DFT results

D023 HfAl3 (I4/mmm); r2SCAN meta-GGA; crystal cohesive energy 4.75 eV atom⁻¹
TlGaTe2 (thallium gallium telluride) (I4/mcm, No. 140); SCAN; longitudinal acoustic velocity (vL) 2.53 km/s; transverse sound velocity 1.42 km/s; θ_Debye 147 K; vs measured: Debye temperature 155 K (TlSe type)
C54-titanium disilicide; r2SCAN meta-GGA; crystal cohesive energy 5.19 eV atom⁻¹
Heusler Mn2VGa (Fm-3m, No. 225); HSEsol; spin magnetic moment of Mn 3.86 μ_B; spin magnetic moment of V 2.35 μ_B; vs measured: ordered moment -1.28 μB (for Mn, 295 K, neutron diffraction at room temperature), ordered moment 0.71 μB (for V, 295 K, neutron diffraction at room temperature)